Computed values

compound; symmetry; case; functional; remark; result; observed
Li9Gd4Nd7Pd4; Cmmm, #65; -; PBE+U; -; "a 14.90 angstrom; unit-cell parameter b 22.18 angstrom; c 3.765 angstrom"; -
SnSi3CGe3; Pmm2; -3.6% biaxial strain in the (001) plane, other dimensions held; PET-OMAD-S (machine-learned potential); -; "elastic strain energy 32.77 meV atom⁻¹; mean in-plane stress (negative in compression) -8.231 GPa"; -
SnCuO2; P4mm, #99; at the lattice parameters of SnCdO2; PBE+D3(BJ); doubtful; DOS within ~0.2 eV of EF 0.532 states/eV per atom; -
ThCr2Si2-type LaCo2P2; I4/mmm; +2% biaxial strain in the (110) plane; DFT-PBEsol; -; ε⊥ (normal to the (110) plane) -1.530 %; -
KNaCoF5; C2/m, #12; -; DFT-r2SCAN; -; calculated E_CBM − E_VBM over the mesh k-points only (may exceed the true Eg, taken as 0 if below 0.1 eV) 1.17 eV; -
ordered Ge0.875Si0.125; Amm2, #38; strained +2.25% in shear between [001] and [100]; DFT-PBE; -; lowest optical-branch frequency at the BZ center (negative for an imaginary mode) 58.81 cm-1; -
CdZnV2O7; C2; -; PET-OMat-S (machine-learned potential); without LO-TO splitting; highest Γ-point phonon frequency 875 cm-1; -
Al4P2AsSb; Pmm2, #25; under biaxial strain of -2% in the (010) plane; GFN1-xTB (tight binding); -; average volume per atom 21.7 A^3/atom; -
L11 CuNi; R-3m; -; DFT-PBEsol; -; average volume per atom 10.8 A^3/atom; -
rutile germanium oxide; P42/mnm, #136; under biaxial strain of +3% in the (001) plane; rigid-ion Morse (force field); -; "elastic strain energy 23.29 meV atom⁻¹; mean in-plane stress (negative in compression) 12.18 GPa"; -
zinc-blende lead sulphide; -; -; DFT (LDA); doubtful: the cell is unstable against strain in DFT; "elastic stiffness constant C11 42.81 GPa; elastic stiffness constant C12 41.64 GPa; elastic stiffness constant C44 -10.16 GPa"; -
strontium hafnium oxide (SrHfO3); Pm-3m, #221; at the lattice parameters of SrRuO3; DFT-PBEsol; -; "mean nearest-neighbour (NN) spacing 2.117 angstrom; average nearest-neighbor distance at the 6-coordinate Hf site 1.955 angstrom"; -
InF3; Pm-3m; -; MACE-MPA-0 (machine-learned potential); -; average volume per atom 18.6 A^3/atom; InF3 (R-3c): volume 15.19 Å³/atom (diffraction)
Mg3SSeTe; P3m1, #156; -; PW91; -; "elastic stiffness constant C13 27.74 GPa; elastic stiffness constant C33 72.12 GPa; elastic stiffness constant C44 13.15 GPa; Poisson's ratio (Voigt–Reuss–Hill average) 0.335; polycrystalline P-wave velocity 4.566 km s⁻¹; isotropic aggregate VS 2.273 km s⁻¹"; -
copper silver sulfide (AgCuS); Cmcm, #63; under biaxial strain of +0.75% in the (100) plane; DFT-PBEsol; -; "a 3.869 angstrom; unit-cell parameter b 6.764 angstrom; c 8.107 angstrom; ρ 6.370 g/cm³; mean nearest-neighbour (NN) spacing 2.298 angstrom; shortest bond length from Ag to its first coordination sphere 2.416 angstrom"; "AgCuS (Cmcm): a = 4.06, b = 6.66, c = 7.99 Å (diffraction, on the paper's own axes); unstrained AgCuS (stromeyerite, Cmcm): density 6.194 g/cm³ (X-ray density)"
aluminium nitride (AlN); -; -1.6% [11-20] uniaxial strain; DFT-PBE; -; ⟨ε∞⟩ 4.513; unstrained AlN (P63mc): electronic permittivity 4.6
rock-salt calcium monoselenide; -; -; GW (G0W0 from PBE); -; calculated Eg^dir 4.644 eV; smallest direct gap 4.9 eV (NaCl type, single crystal, 2 K, direct gap at X point)
YInN2; P4/mmm, #123; +2% [110] uniaxial strain; PW91; doubtful; DOS within ~0.2 eV of EF 0.035 states/eV per atom; -
RuCoAl2; P4/mmm, #123; at the lattice parameters of RuRhAl2; DFT-PBEsol; -; calculated bandgap 0.00 eV; -
La2ScAlO6; P4/mmm, #123; at p = 4 GPa; DFT-r2SCAN; -; change in cell volume -2.022 %; -
LiNa5S6; Amm2, #38; -; AM05; -; average volume per atom 22.0 A^3/atom; -
YLuAl2O6; P21/c, #14; -; HSE06@PBE; -; calculated bandgap 4.66 eV; -
Ta3SnS6; P63/mcm; +2% biaxial strain in the (11-20) plane; DFT-PBEsol; -; "a 5.804 angstrom; c 14.78 angstrom; ρ 6.669 g/cm³; mean nearest-neighbour (NN) spacing 2.501 angstrom; shortest bond length from S to its first coordination sphere 2.455 angstrom; longest S–neighbour distance in the first coordination sphere 2.482 angstrom"; -
wurtzite Si0.5Ge0.5; -; under biaxial strain of +1.6% in the (10-10) plane; GW (G0W0 from PBE); doubtful: the step to a band edge, which was taken from another method's bands, may not hold here; calculated Eg^dir 0.968 eV; -